Within DFT (PBE), AlGaSc2O6 [Cm, #8] is found to have an average volume per atom of 11.3 Å³ per atom. Within DFT (PBE), SnCu6Ge [Pmm2, #25] (uniaxial strain ε = +1.6% along [010]) is found to have an average volume per atom of 13.9 Å³ per atom. Within PET-OMAD-S (machine-learned potential), Ta3WSe8 [Cmmm] is found to have an average volume per atom of 22.1 Å³ per atom. TaZr2HfSi4 [Pmm2, #25] was studied in DFT (PBEsol), where its average volume per atom equals 17.0 Å³ per atom. Within DFT (PBEsol), TlScSe2 [R-3m, #166] (uniaxial strain ε = -2.4% along [0001]) is found to have an average volume per atom of 24.8 Å³ per atom. Within PET-OMat-S (machine-learned potential), SnPbCs2I6 [P4/mmm, #123] is found to have an average volume per atom of 51.1 Å³ per atom. Mn2Ba2OSe2F2 [I4/mmm, #139] (FM) was studied in DFT (PBEsol), where its average volume per atom equals 19.2 Å³ per atom. Ge2BiGaTe5 [P3m1, #156] was studied in rev-vdW-DF2, where its average volume per atom equals 28.9 Å³ per atom. Li4CSe6O [P31m, #157] was studied in DFT (PBE), where its average volume per atom equals 18.7 Å³ per atom. Within DFT-LDA, ZrCl3 [P6_3/mcm, #193] is found to have an average volume per atom of 23.8 Å³ per atom. As measured, ZrCl3 (C2/m) has a volume of 40.84 Å³/atom (diffraction). Within r2SCAN meta-GGA, Al3GaN4 [P-43m, #215] is found to have an average volume per atom of 10.7 Å³ per atom. NiZnVO4 [Cmcm] was studied in PBE+U, where its average volume per atom equals 11.7 Å³ per atom. Pb2Pt [P31m, #157] was studied in r2SCAN+D3(BJ), where its average volume per atom equals 25.3 Å³ per atom. Within GFN1-xTB (tight binding), Ni3CoSi4 [Pm, #6] (remark: doubtful: it relaxed to a cell whose proportions differ from the given one's by over 8%) is found to have an average volume per atom of 13.3 Å³ per atom. NbTaCN [Pmm2, #25] (uniaxial strain ε = +1% along [010]) was studied in DFT (PBE), where its average volume per atom equals 11.3 Å³ per atom. Within PET-OMat-S (machine-learned potential), Ti2CGe MAX phase (uniaxial strain ε = -1.5% along [0001]) is found to have an average volume per atom of 13.3 Å³ per atom.